Calculated properties

With DFT (LDA), we obtain for Zr_{Sr} in Zn2NiSr2P3 in P63/mmc, #194 (site fraction 1/12) a density of states within about 0.4 eV of the Fermi level of 0.285 states/eV per atom.
Calculations on the (100) surface of AgCuS in Pnma (4.0 Å film) with DFT-PBEsol yield a surface energy of 0.7 J/m².
With DFT (r2SCAN), we obtain for the (100) facet of Bi2In6Au in P2/m, #10 (13.4 Å thin film) a work function of 4.2 eV.
Calculations on PbCdSn2Te4 in Pmmm with MS-PBEl yield a volume of 31 Å³ per atom.
With DFT (r2SCAN), we obtain for TiNbAl3Pt3 in Pmm2 a bulk modulus of 175 GPa.
With MS1, we obtain for P_{Se} in Pb3Zr5Se in P63/mcm, #193 (site fraction 1/4) a density of states within about 0.4 eV of the Fermi level of 0.487 states/eV per atom.
With DFT-PBEsol, we obtain for neutral Y_{In} in In2RhY6 in P-62m, #189 (supercell of 27 atoms) a density of states within about 0.4 eV of the Fermi level of 1.276 states/eV per atom.
With rVV10, we obtain for indium bismuthide in P4/nmm, #129 a volume of 32 Å³ per atom. Experimentally, it has a volume of 29.88 Å³/atom (diffraction).